DFT results

DFT-PBEsol gives delafossite copper gallium oxide an atomic volume of 10.9 Å^3/atom. In the lab, it shows a volume of 11.32 Å³/atom (diffraction). DFT (LDA) predicts that Al2B4N3Sb3 (P3m1) has a density of electronic states g(E) within roughly 0.4 eV on either side of the Fermi level of 0.253 states/eV per atom. DFT-PBE gives zinc-blende ZnTe (-1% biaxial strain in the (111) plane) a lowest zone-center optical phonon frequency (negative if imaginary) of 170.4 cm-1. PBE+U predicts that calcium manganese niobium oxide (Ca₂MnNbO₆) (#14) has a magnetization M of 0.40 Bohr magnetons per atom. BLYP gives Nb4AsP3 (C2) (+0.8% biaxial strain in the (001) plane) a density of electronic states g(E) within roughly 0.2 eV on either side of the Fermi level of 0.204 states/eV per atom, an energy relative to the unstrained structure of 2.383 meV atom⁻¹ and a direction-averaged in-plane stress σip (positive for tension) of 2.666 GPa. SevenNet-0+D3(BJ) (machine-learned potential) predicts that antimony(III) telluride (Sb₂Te₃) (#166) has an atomic volume of 31.3 Å^3/atom. In the lab, it shows a volume of 31.24 Å³/atom (diffraction). DFT-PBE predicts that tantalum vanadium silicide (Ta₂VSi₆) (#21) has a ΔHf of -0.46 eV/atom. DFT (LDA) gives a two-dimensional crystal of ordered Zr₀.₅Ti₀.₅PCl (remark: doubtful) a valence band maximum below the vacuum level of 6.58 eV. DFT-PBE predicts that NaLiO8Cl2 (Amm2) (-1.2% biaxial strain in the (100) plane) has a unit-cell parameter a of 7.017 Å, a unit-cell edge length b of 6.728 Å, a cell length c of 6.838 Å, a density of 2.354 g/cm^3, a mean NN distance of 1.594 Å and a shortest center-to-vertex distance in the Li coordination polyhedron of 2.188 Å. DFT-PBE gives lithium silver fluoride (LiAgF₂) (#166) (-3% uniaxial strain along [1-100]) a lowest zone-center optical phonon frequency (negative if imaginary) of 86.64 cm-1, a mean high-frequency relative permittivity of 3.883 and a mean long-wavelength refractive index of 1.970. DFT-PBE predicts that cubic titanium hydride (at 6 GPa) has an atomic volume of 6.9 Å^3/atom. Experimentally, TiH2 (Fm-3m) at ambient pressure has a volume of 7.42 Å³/atom (diffraction). DFT (LDA) predicts that ordered AlP₀.₄As₀.₄Sb₀.₂ (#44) has a calculated electronic band gap of 0.96 eV. DFT-PBE predicts that the V-Ru-Pd compound V₁₀RuPd₄ (#136) has a ΔHf of -0.11 eV/atom. revTPSS predicts that bismuth titanium iron oxide (Bi₂TiFeO₆) (#38) (remark: doubtful: it includes the strain energy of another functional's geometry) has a ΔHf of -1.64 eV/atom. DFT (LDA) predicts that Fe3Si (Fm-3m) has a magnetization M of 1.27 Bohr magnetons per atom. In the lab, it shows a saturation moment per atom of 1.2 μB (saturation magnetization). PET-OMat-S (machine-learned potential) predicts that Al₄Hf₈CN₃ (#164) has a single-crystal elastic constant C44 of 102.5 GPa, a ν_VRH of 0.234, a polycrystalline longitudinal sound velocity of 5.146 km/s, an aggregate shear-wave velocity VS of 3.031 km/s and a Debye temperature (elastic) of 396.4 K. DFT-PBE predicts that RbSbO₂ (#15) has a calculated electronic band gap of 2.21 eV. DFT-r2SCAN predicts that Mg2SSe (Cm) has a ΔHf of -1.56 eV/atom. DFT-PBE gives ordered K₀.₈Na₀.₂Cl (#12) (-2% biaxial strain in the (001) plane) a me* of 0.44 mₑ. DFT-r2SCAN predicts that the Mn-Pt-Ni compound MnPtNi₆ (#25) has a calculated electronic band gap of 0.00 eV. PET-OMAD-S (machine-learned potential) predicts that K₄AsI (#139) has a lowest zone-center optical phonon frequency (negative if imaginary) of 28.19 cm-1. MACE-MPA-0 (machine-learned potential) predicts that Mg2Co3Pt3C2 (P-4m2) has an atomic volume of 12.5 Å^3/atom. HSE06@PBE predicts that ordered Si₀.₅Ge₀.₅O₂ (#109) (-2% uniaxial strain along [001]) has a calculated electronic band gap of 5.26 eV. DFT-PBE predicts that the Ag-Cu-Au-Sn compound AgCuAu₂Sn₂ (#63) (+1.2% biaxial strain in the (001) plane) has a unit-cell parameter a of 13.71 Å, a unit-cell edge length b of 6.008 Å, a cell length c of 5.862 Å, a density of 11.04 g/cm^3, a mean NN distance of 2.767 Å and a shortest center-to-vertex distance in the Sn coordination polyhedron of 2.793 Å. DFT-PBEsol predicts that a two-dimensional crystal of ZrPI (+2% biaxial strain in its plane) has a me* of 0.62 mₑ. DFT-PBE gives ordered W₀.₂₅Mo₀.₇₅O₂ (#187) (remark: doubtful: it includes the strain energy of another functional's geometry) a ΔHf of -1.88 eV/atom. optB86b-vdW predicts that Mo₃Si₅C₈ (#156) has a calculated electronic band gap of 0.00 eV. AM05 gives Cs2SrV4O12 (P4/mmm) (+3% uniaxial strain along [001]) a mh* (harmonic average over directions) of 3.182 mₑ. DFT-PBEsol predicts that potassium cadmium antimonide (KCdSb) (#129) (-1% biaxial strain in the (001) plane) (remark: doubtful: the k-mesh, or the interpolation on it, may be too coarse) has a lowest zone-center optical phonon frequency (negative if imaginary) of 35.70 cm-1. PET-OMAD-S (machine-learned potential) gives ordered Sn₀.₅Si₄.₅C (#143) (+1% biaxial strain in the (0001) plane) an energy relative to the unstrained structure of 2.590 meV atom⁻¹ and a direction-averaged in-plane stress σip (positive for tension) of 2.428 GPa. DFT-PBEsol predicts that SnCs₂Br₃I₃ (#42) has a unit-cell parameter a of 11.14 Å, a unit-cell edge length b of 11.22 Å, a cell length c of 11.33 Å, a density of 4.713 g/cm^3, a mean NN distance of 3.001 Å and a shortest center-to-vertex distance in the I coordination polyhedron of 2.847 Å. MS2 predicts that MnHgSeTe (P3m1) (remark: not the ground state) has a density of electronic states g(E) within roughly 0.2 eV on either side of the Fermi level of 0.062 states/eV per atom, a DOS spin polarization near EF of 58.98 % and a largest atomic spin magnetic moment of 4.370 Bohr magnetons.